| Compound | Space group | Case | Method | Remark | Result | observed |
|---|---|---|---|---|---|---|
| PdMoSe₄ | P2/m, monoclinic | on the lattice of PtMoSe4 | DFT-LDA | - | calculated band-gap energy 0.0 eV | - |
| LiAg₇ | Fm3̄m, cubic | on the lattice of LiPt7 | DFT-LDA | - | Poisson's ratio from the Hill-averaged bulk and shear moduli 0.367; polycrystalline P-wave velocity 4.996 km/s; aggregate shear-wave velocity VS 2.287 km/s; Debye temperature from elastic constants 316.3 K | - |
| CoNiAl2 | P2/m | +0.75% biaxial strain in the (010) plane | GGA-PBEsol | - | volume per atom 12 Å3/atom | - |
| Al₂Cu | P4/mmm, tetragonal | - | SCAN | - | mean density of states in a window of roughly ±0.2 eV centred on EF 0.275 states/eV per atom; avg. Fermi velocity vF 10.76 10⁵ m/s | - |
| ordered PbGe₂.₅Si₂.₅ | P3m1, trigonal | - | PET-OMat-S (machine-learned potential) | - | modulus of rigidity (Hill average) 31.59 GPa; E_VRH 79.78 GPa; elastic stiffness constant C11 102.7 GPa; elastic stiffness constant C12 30.19 GPa; elastic stiffness constant C13 33.31 GPa; elastic stiffness constant C33 105.5 GPa | - |
| CdZnSn4O10 | Amm2 | +1% biaxial strain in the (010) plane | optB88-vdW | - | calculated Eg (direct) 0.955 eV | - |
| PdNi | R3̄m, rhombohedral | -1% biaxial strain in the (0001) plane | WC | - | volume per atom 13 Å3/atom | - |
| WC-type MoN | P-6m2 | -2% biaxial strain in the (10-10) plane | SevenNet-0 (machine-learned potential) | - | strain energy 12.40 meV/atom; average in-plane stress (tensile positive) -9.525 GPa | - |
| Ba₂LaAg₅Se₆ | C2/m, monoclinic | on the lattice of Ba2LaAg5S6 | HSE06@PBE | - | calculated band-gap energy 1.8 eV | - |
| gallium(III) phosphide | - | on the lattice of InP | MACE-MPA-0 (machine-learned potential) | - | bulk modulus B 17 GPa | unstrained GaP (zincblende, F-43m): bulk modulus = 87.4 GPa (EXAFS) |
| Al₂NP | P4̄m2, tetragonal | - | PBE+D3(BJ) | - | softest optical mode frequency at q = 0 (negative if unstable) 211.8 cm-1 | - |
| sodium cuprate(III) | Cmcm, orthorhombic | - | GGA-PBE | - | volume per atom 14 Å3/atom | NaCuO2 (C2/m): volume = 11.44 Å³/atom (diffraction) |
| rutile SnO2 | P42/mnm | - | GGA-PBE | without LO-TO splitting | maximum zone-center phonon frequency (no LO-TO splitting) 707 cm-1 | highest zone-centre phonon = 776 cm⁻¹ (rutile, B2g Raman) |
| Mo₆PbS₈ | R3̄, rhombohedral | +3% biaxial strain in the (0001) plane | SevenNet-0 (machine-learned potential) | - | volume per atom 20 Å3/atom | unstrained Mo6PbS8 (R-3): volume = 18.63 Å³/atom (diffraction) |
| tungstic oxide | Pm3̄m, cubic | +2% biaxial strain in the (110) plane | GGA-PBEsol | - | strain energy 14.30 meV/atom; average in-plane stress (tensile positive) 8.341 GPa | - |
| alpha-tungsten monocarbide | - | - | r2SCAN meta-GGA | - | mean density of states in a window of roughly ±0.2 eV centred on EF 0.131 states/eV per atom | - |
| 1T-titanium(IV) selenide | - | -2.4% biaxial strain in the (0001) plane | DFT-LDA | - | volume per atom 19 Å3/atom | unstrained TiSe2 (P-3m1): volume = 21.80 Å³/atom (diffraction) |
| ZnPbO2 | P4mm | - | DFT-LDA | - | effective mass of electrons 0.64 m_0 | - |
| CsTe₂S₆ | R3̄m, rhombohedral | - | rSCAN | doubtful: it includes the strain energy of another functional's geometry | formation energy 0.0 eV/atom | - |
| cuprous sulfide | Pn3̄m, cubic | -3% biaxial strain in the (001) plane | GGA-PBEsol | - | calculated band-gap energy 1.1 eV | Cu2S (P21/c): band gap = 1.2 eV (p-type) |
| β-brass (CuZn) | - | - | GGA-PBEsol | - | bulk modulus B 138 GPa | bulk modulus = 116.1 GPa (298 K, adiabatic, from single-crystal elastic constants, ultrasonic) |
| Nb₃S₅Te | - | isolated sheet | GFN1-xTB (tight binding) | - | mean density of states in a window of roughly ±0.2 eV centred on EF 1.534 states/eV per atom | - |
| ordered Hf₀.₇₅Zr₀.₂₅O₂ | P4̄2m, tetragonal | -1% biaxial strain in the (001) plane | GGA-PBEsol | - | calculated band-gap energy 4.4 eV | - |
| B2 NbRu | - | - | PET-MAD-S 1.6 (machine-learned potential) | - | formation energy -0.2 eV/atom | - |
| HfCo₆Si₂Ge₄ | P6̄m2, hexagonal | - | MACE-MPA-0 (machine-learned potential) | - | bulk modulus B 185 GPa | - |
| L10 AuCu | P4/mmm | -1% biaxial strain in the (001) plane | PBE+SOC | doubtful | avg. Fermi velocity vF 9.736 10⁵ m/s | - |
| ordered Ti₀.₂₅Zr₀.₇₅O₂ | I4/mmm, tetragonal | - | HSE06 hybrid DFT | - | calculated Eg (direct) 3.316 eV | - |
| Rb₄SnS₄ | P4̄3m, cubic | - | GGA-PBEsol | - | softest optical mode frequency at q = 0 (negative if unstable) 34.24 cm-1; average ε∞ 3.678; directionally averaged long-wavelength refractive index 1.918; optical birefringence (extraordinary minus ordinary) 0.000 | - |
| ordered Cr₂S₁.₅Se₁.₅ | R3, rhombohedral | - | r2SCAN meta-GGA | - | volume per atom 19 Å3/atom | - |
| ordered Ta₀.₂₅Nb₀.₇₅Se₂ | P2/m, monoclinic | +1.5% uniaxial strain along [100], other dimensions held | GGA-PBEsol | - | mean distance to the closest neighbouring atom 2.550 Å; shortest Nb–X distance (X in the first shell) 2.549 Å; longest Nb–X distance (X = first-shell neighbor) 2.618 Å | - |
| Co₄Ti₄Ge₇ | I4/mmm, tetragonal | - | GGA-PBE | - | formation energy -0.5 eV/atom | - |
| InAlSb2 | R3m | -2% uniaxial strain along [0001] | PBEsol+SOC | doubtful: the gap is so narrow that the bands may be crossed or inverted | calculated Eg (direct) 0.026 eV | - |